DFT results

Crystal  Symmetry  Case  Functional  Remark  Calculated band gap [eV]  experiment
Bi2 O1 S2  #129  atomically thin sheet, 2L  rev-vdW-DF2  -  0.70  bulk Bi2 O1 S2 (tetragonal layered, CeOBiS2 type, P4/nmm): band gap 0.99 eV (powder, diffuse reflectance)
Al1 Mn2 Sb1 Y2  #38  (010) face, 3.9 Å thick  DFT-PBEsol  -  0.00  -
Rb2O (rubidium(I) oxide)  #166  (11-20) face, 10.7 Å thick  DFT-PBEsol  -  0.40  -
C3 Hf2 Ti1  #71  (010) face, 4.5 Å thick  DFT-r2SCAN  -  0.00  -
Ge (germanium)  -  (111) face, H-capped slab of thickness 16.6 Å  HSEsol  -  0.77  -
HfZrO4  Pmmn  (100) surface, 3.5 Å film  PBE0@PBE  -  6.24  -
CdI2-type iron dibromide  -  atomically thin sheet, 1L  LDA (VWN)  -  0.00  -
S5 Se1 Sn3  #146  -  PBEsol+D3(BJ)  -  0.93  -
NbWO4  Cmmm  (100) surface, 10.6 Å film  DFT-r2SCAN  -  0.00  -
As1 In3 P2  #156  -  PBE+D3  -  0.00  -
YAlO3 (yttrium monoaluminate)  #167  -  HSE06@PBE  -  7.03  -
ordered GeS0.2Te0.8  #8  (010) face, 6.1 Å thick  DFT (LDA)  -  0.40  -
Li2 Nb1 O6 Ta1  #146  -  GW (G0W0@PBE)  -  5.05  -
cubic double perovskite barium yttrium tantalate  -  -  HSE06@PBE  -  5.16  band gap 4.6 eV (powder, diffuse reflectance)
Ag1 Co4 Pd3  #166  -  WC  -  0.00  -
α-quartz GeO2  P3221  -  DFT-HSE06  -  5.10  band gap 6.6 eV (hexagonal, quartz type)
Br2 Cl1 Cr1  -  atomically thin sheet  DFT-HSE06  -  3.23  -
ordered W0.25Mo0.75C  #44  -  r2SCAN+SOC  -  0.00  -
Hf2TiS6  C2/m  sheet, 2 layers  rev-vdW-DF2  -  0.51  -
Si2N2O  Cmc21  (110) surface, 18.9 Å film  HSE06@PBE  -  5.29  -
2H-tungsten(IV) telluride  #194  atomically thin sheet, 4L  HSE06@PBE  -  1.27  WTe2 (Pmn21): band gap 0.07 eV (nanostructure, 1 layer, micro-focus laser ARPES at 30-40 K)
Al2 As3 Ga1  -  (010) slab, thickness ≈ 12 Å, indexed as {110} in the underlying cubic cell, Sb substituted for the outermost As  HSE06@PBE  -  1.16  -
ordered Ge0.5Si0.5O2  #65  (010) face, 6.1 Å thick  GLLB-SC  -  4.93  -
Al2 Ga1 In3 N6  #8  -  DFT-PBEsol  -  0.74  -
LiSbTe2  P-3m1  -  DFT-HSE06  -  0.92  -
In1 N6 Sc5  #12  (100) face, 9.6 Å thick  DFT-r2SCAN  -  0.95  -
tetragonal barium lead oxide  -  -  PBEsol0  doubtful  1.18  -
GeSiN2O  Cm  (010) surface, 4.5 Å film  DFT-HSE06  -  1.87  -
Hf1 Si6 Ta2  #21  (001) face, 13.3 Å thick  WC  -  0.00  -
Cd1 Pb1  #187  (11-20) face, 5.1 Å thick  DFT-PBE  -  0.00  -
low cristobalite (silicon(IV) oxide)  -  (001) face, 8.7 Å thick  HSE06@PBE  -  5.49  bulk SiO2 (amorphous): band gap 9.1 eV
Ge2 Ni3 Pd1 Si2  #6  -  DFT-PBEsol  -  0.00  -